Calculated properties

Calculations on Ba4ZrTiSn2O12 in I4/mmm, No. 139 (-1% biaxial strain in the (100) plane) with r2SCANh yield a computed energy band gap of 3.7 eV.
With LDA, we obtain for Cd3SeTe2 in Imm2, No. 44 (+1.5% biaxial strain in the (010) plane) a computed energy band gap of 0.2 eV.
With HSE, we obtain for TaIr3O8 in Cmmm, No. 65 a computed energy band gap of 0.0 eV.
With HSE06@PBE, we obtain for Cd3SO6 in P21/m, No. 11 a computed energy band gap of 1.6 eV.
With HSE06@PBE, we obtain for NaLiTaNbO6 in C2, No. 5 (+2% biaxial strain in the (100) plane, other dimensions held) a computed energy band gap of 5.8 eV.
With GGA-PBE, we obtain for rock-salt MgO (at 6 GPa) a computed energy band gap of 5.2 eV. Measurements on MgO (rock salt, Fm-3m) at ambient pressure find a band gap of 7.83 eV.
With HSE06@PBE, we obtain for YAlO3 in I4/mcm, No. 140 a computed energy band gap of 5.5 eV.
Calculations on PtAu in P4/mmm (-0.5% biaxial strain in the (110) plane) with r2SCAN+rVV10 yield a computed energy band gap of 0.0 eV. Measurements on unstrained Au0.5Pt0.5 (alloy) find a band gap of 0 eV (metallic, no gap).
With GGA-PBEsol, we obtain for K2S3 in Cmc21 a computed energy band gap of 1.2 eV.
With r²SCAN, we obtain for Zr6TiGeO16 in C2 (-3.6% biaxial strain in the (001) plane) a computed energy band gap of 4.0 eV.
Calculations on TiZn2 in P63/mmc, No. 194 (-1% uniaxial strain along [11-20]) with GGA-PBE yield a computed energy band gap of 0.0 eV.
Calculations on Sn4S3Se5 in Cm, No. 8 (-4.5% biaxial strain in the (010) plane) with GW (G0W0 from PBE) (remark: doubtful) yield a computed energy band gap of 0.5 eV.
With AM05, we obtain for YNbO4 in P-4m2, No. 115 a computed energy band gap of 1.7 eV. In the lab, YNbO4 (C2/c) shows an optical gap of 4.3 eV (luminescence excitation spectrum).
Calculations on α-SnSe (+2.25% uniaxial strain along [010], other dimensions held) with GW (G0W0 from PBE) (remark: doubtful: the k-points may have missed a band edge, or a crossing of bands) yield a computed energy band gap of 1.0 eV. Measurements on unstrained SnSe (Pnma) find a band gap of 0.9 eV (indirect).
With HSE06@PBE, we obtain for Cs2TaNbO6 in Pmm2, No. 25 (-3.6% biaxial strain in the (001) plane, other dimensions held) a computed energy band gap of 4.0 eV.
With GGA-PBE, we obtain for Pb2ZrTiO6 in I4mm, No. 107 (+2% biaxial strain in the (001) plane, other dimensions held) a computed energy band gap of 2.2 eV.
With GGA-PBE, we obtain for NaAgLu2O4 in I-4m2 a computed energy band gap of 0.5 eV.
With LDA, we obtain for TiMoS4 in P-6m2 (at 2 GPa) a computed energy band gap of 0.0 eV.
With HSE06@PBE, we obtain for tetragonal perovskite SrSnO3 (+3% biaxial strain in the (100) plane) a computed energy band gap of 2.9 eV. In experiments on SrSnO3 (Pnma), the optical gap is 3.88 eV (298 K, direct allowed, undoped sample, UV-visible absorption).
Calculations on a free-standing 2D crystal of WSeTe (+2.4% biaxial strain in its plane) with HSE06@PBE yield a computed energy band gap of 1.5 eV.
With optB86b-vdW, we obtain for Sc3AlN4 in R-3m (+1.5% biaxial strain in the (10-10) plane) a computed energy band gap of 0.3 eV.
Calculations on cubic PbTiO3 in Pm-3m, No. 221 with PBE0 yield a computed energy band gap of 3.5 eV.
Calculations on GaAl2Sb3 in P3m1, No. 156 with GW (G0W0 from PBE) yield a computed energy band gap of 0.9 eV.
Calculations on NaSbO2 in P4mm with GW (G0W0 from LDA) yield a computed energy band gap of 2.1 eV.